DFT results

compound; space group; method; result; measured
orthorhombic Na₈As₂Te; Immm; r2SCAN+rVV10 shifted to the HSE06 gap; "calculated absorption onset relative to the band gap 0.27 eV; direct absorption onset at α = 10 μm⁻¹ 2.42 eV; direct-transition absorption coefficient α(589 nm) 6.3 per μm; maximum theoretical PV efficiency for a 0.5-micrometer-thick absorber (direct absorption only) 24.9 %"; -
triclinic Ga₂In₅; P1̄; DFT-r2SCAN; "reflectivity (450 nm) 84 %; reflectivity (550 nm) 85 %; reflectivity (633 nm) 85 %; reflectivity (650 nm) 85 %"; -
tetragonal Ag₅Cu₂; I4/mmm; DFT-r2SCAN; "mean Bader atomic volume of copper 12.6 Å³; mean Bader atomic volume of silver 16.9 Å³"; -
tetragonal NiZr₄Ge; I422; DFT-r2SCAN; calculated E_g 0.00 eV; -
δ-Pu; -; DFT-r2SCAN; V/N 23.8 Å3/atom; volume = 24.89 Å³/atom (diffraction)
La2CuAlSe5; Cmc21; r2SCAN with spin–orbit coupling; "valence-band spin-splitting energy 0.00 meV; valence-band spin-splitting strength α_v 0.18 eV Å; spin splitting of the conduction band 0.00 meV"; -
monoclinic KCs₃As₂O₅; Cm; DFT-r2SCAN; "effective mass of holes at an angle of 2° to [101̄] 2.4 mₑ; effective mass of holes at an angle of 21° to [101] 3.9 mₑ; m_h* along b 5.9 mₑ"; -
UNi2Sn; Fm-3m; DFT-r2SCAN; "U 6d orbital occupancy per atom 3.3; E_F-referenced center of mass of the occupied U 6d partial DOS -3.07 eV; U 5f orbital occupancy per atom 2.9; E_F-referenced center of mass of the occupied U 5f partial DOS -0.87 eV; Ni 3d orbital occupancy per atom 8.8; E_F-referenced center of mass of the occupied Ni 3d partial DOS -1.89 eV"; -